[hybrid DFT (HSE06)] Ti2VO4 (space group Fdd2): volume = 10.5 Å³/atom
[r2SCAN+rVV10] anti-Ruddlesden-Popper Sr4P2O (space group I4/mmm): volume = 26.1 Å³/atom
[hybrid DFT (HSE06)] Gd3RuO7 (space group Cmc2_1): volume = 13.2 Å³/atom [experiment: Gd3RuO7 (Cmcm): volume 13.11 Å³/atom (diffraction)]
[DFT (r2SCAN)] Ba4ZnSi3 (space group Amm2): volume = 33.1 Å³/atom
[DFT (r2SCAN)] PbTi2O6 (space group P-31m): volume = 11.4 Å³/atom
[DFT (r2SCAN)] Ni2SiP (space group Pmc2_1): volume = 12.0 Å³/atom
[r2SCAN+rVV10] Ag2GaBSe4 (space group I-4): volume = 21.6 Å³/atom
[DFT (r2SCAN)] Ir6Sn5B2 (space group P-62m): volume = 16.5 Å³/atom [experiment: volume 16.18 Å³/atom (diffraction)]
[DFT (r2SCAN)] BaAuO2 (space group C2/m): volume = 18.1 Å³/atom
[OFR2] Ti4PdCu (space group P4/mmm): volume = 15.4 Å³/atom
[DFT (r2SCAN)] Cs2AgF6 (space group I4/mmm): volume = 20.6 Å³/atom
[DFT (r2SCAN)] Ti3MoGa2 (space group Cmmm): volume = 15.6 Å³/atom